CsTlO2 (P63/mmc), (10-10) surface; DFT (r2SCAN); surface energy σ 0.30 J m-2
lithium aluminum selenide (LiAlSe2) (Pna21, orthorhombic); evGW0; theoretical energy gap 5.21 eV; vs experiment: band gap = 3.6 eV (powder, optical band gap)
ZnAg2GeSeS3 (Cm, monoclinic); G0W0 with spin-orbit coupling; theoretical energy gap 1.56 eV
TiGa2O5 (Pnnm, orthorhombic); DFT (r2SCAN); net magnetization 0.00 Bohr magnetons per atom
Ba2GeAs2 (P21/c, monoclinic); r²SCAN+rVV10; formation energy per atom -1.11 eV per atom
BiSe2 (C2/m); QSGW; minimum vertical gap Eg,dir in qsGW 1.48 eV
Ba3SeO6 (C2/m, monoclinic); DFT (r2SCAN); mean atomic volume 15.8 Å³/atom
Sr2CoWO6 (P21/c); r²SCAN+U; net magnetization 0.00 Bohr magnetons per atom
Bi2O2(SO4) (C2/c), (100) surface; r²SCAN+rVV10; ionisation energy I at the semilocal level 5.01 eV; semilocal EA 1.70 eV
lautite (CuAsS) (Pnma, orthorhombic), (301) face; DFT (PBEsol); surface energy σ 0.46 J m-2
SnVIr2 (I4/mmm, tetragonal); DFT (r2SCAN); largest atom-resolved magnetic moment 1.53 Bohr magnetons; Js 0.00 T; absolute DOS spin polarization at EF 0.00 %; magnetic energy difference ΔE = E_other − EFM (lowest-energy other order) -4 meV per magnetic atom
Ga2Sr3As4 (C2/c, monoclinic); r²SCAN+rVV10; elongation of the Wulff shape 1.12; equilibrium morphology flatness 1.085; area fraction of the dominant facet family in the Wulff shape 27 %; weighted surface energy of the Wulff shape 0.69 J m-2; 5 nm particle formation energy -0.910 eV per atom; sphericity Ψ of the equilibrium particle shape 0.92
silver zinc pyrophosphate (Ag2ZnP2O7) (P42/mnm, tetragonal); DFT (r2SCAN); density 4.81 g cm⁻³; energy above the lowest-energy combination of other phases 19 meV/atom; E_coh per atom 4.58 eV per atom
NiNb2P (P21/m, monoclinic); DFT (r2SCAN); net magnetization 0.00 Bohr magnetons per atom
Ga2AgSc3 (P-3m1, trigonal); DFT (r2SCAN); shear modulus 35 GPa; modulus of elasticity 92 GPa
Ta5Ge3B (P63/mcm, hexagonal); DFT (r2SCAN); surface energy γ of the lowest-energy face in its most stable termination 1.50 J m-2